r2SCAN+rVV10 run on cesium potassium plutonium iodide Cs2KPuI6 (Fm-3m, cubic) finished: ΔEf = -1.60 eV/atom
r2SCAN run on LaAl4Cm3O12 (R32) finished: ΔEf = -3.51 eV/atom
r2SCAN+rVV10 run on C8H16Au2N8Zn (C2/m, monoclinic) finished: ΔEf = -0.10 eV/atom
r2SCAN+rVV10 run on thallium gallium chloride TlGa2Cl8 (C2/m, monoclinic) finished: ΔEf = -1.25 eV/atom
r2SCAN+rVV10 run on rubidium calcium tin chloride Rb3CaSn2Cl9 (P-3m1, trigonal) finished: ΔEf = -1.94 eV/atom
r2SCAN run on barium indium germanide Ba2In3Ge (Cm, monoclinic) finished: ΔEf = -0.58 eV/atom
r2SCAN run on rhodium indium arsenide Rh2InAs (P2_1/c, monoclinic) finished: ΔEf = -0.54 eV/atom
r2SCAN run on intermetallic Zr2Ni7 (C2/m, monoclinic) finished: ΔEf = -0.40 eV/atom; vs expt.: formation enthalpy -366 kJ/mol (by direct synthesis calorimetry)
r2SCAN run on intermetallic PrPdZn (P-62m, hexagonal) finished: ΔEf = -0.69 eV/atom
r2SCAN run on Ti6P2O (C2/m, monoclinic) finished: ΔEf = -1.42 eV/atom
r2SCAN run on intermetallic ZnGa7 (Fm-3m, cubic) finished: ΔEf = 0.14 eV/atom
r2SCAN run on Ti3Ni4Al (P4/mmm) finished: ΔEf = -0.45 eV/atom